Calculated properties

Compound & Space group & Case & Theory & Remark & Result & measured \\
\hline
HfNiTi₂Si₄ & Pm, no. 6 & - & DFT-r2SCAN & - & computed band gap 0.00 eV & - \\
NiAs-type IrSn & - & at 3 GPa & DFT-HSE06 & - & lowest Γ-point phonon frequency excluding acoustic modes (imaginary reported as negative) 111.9 cm^-1 & - \\
In₈Bi₃P₅ & I4̄m2, no. 119 & - & DFT-r2SCAN & - & largest normal-mode wavenumber at the simulation cell's Brillouin-zone center 288.7 cm^-1; mixing energy relative to InP and InBi in the F4̄3m structure 88.62 meV atom⁻¹ & - \\
Hf₃ZrCN₃ & Pm3̄m, no. 221 & +1.6% biaxial strain in the (110) plane, other dimensions held & PET-OMat-S (machine-learned potential) & - & lowest Γ-point phonon frequency excluding acoustic modes (imaginary reported as negative) 137.4 cm^-1 & - \\
Sc₄PAsBi₂ & P2/m, no. 10 & - & DFT-PBEsol & - & mean density of states in a window of roughly ±0.2 eV centred on EF 0.384 states/eV per atom & - \\
Nb2IrZn & P4/mmm & - & DFT-PBEsol & - & ⟨ρλ⟩ (orientational average) 7.599 10⁻¹⁶ Ω m²; (ρλ)_ab 6.072 10⁻¹⁶ Ω m²; ρλ product along [001] 15.29 10⁻¹⁶ Ω m²; Poisson's ratio (Voigt–Reuss–Hill average) 0.299; longitudinal sound velocity vl (polycrystalline) 5.225 km/s; polycrystalline transverse sound velocity 2.796 km/s & - \\
KBrF₂ & P6₃/mmc, no. 194 & - & HSE06+BSE & - & binding energy of the lowest zero-momentum exciton 3.691 eV & - \\
ZrV₂N & P4/nmm, no. 129 & - & DFT (LDA) & - & mean density of states in a window of roughly ±0.2 eV centred on EF 0.881 states/eV per atom & - \\
TaMo2S2Se4 & P3m1 & - & PET-OMat-S (machine-learned potential) & doubtful: it includes the strain energy of another functional's geometry & enthalpy of formation -0.61 eV per atom & - \\
LaRhGa₃ & Fmm2, no. 42 & - & PBEsol+DMFT & - & largest screened d-shell local moment in the paramagnetic phase 0.055 μB; max. d-shell μ_inst 1.163 μB; quasiparticle mass renormalization 1.031 & - \\
MgIn₂GeO₆ & R3̄, no. 148 & - & DFT-PBEsol & - & bulk modulus 137 GPa & - \\
MgSiO3 & R32 & - & rigid-ion Morse (force field) & without LO-TO splitting & highest Γ-point phonon frequency 914 cm^-1 & MgSiO3 (R-3): highest zone-centre phonon 802 cm⁻¹ (powder, 293 K, Raman spectroscopy) \\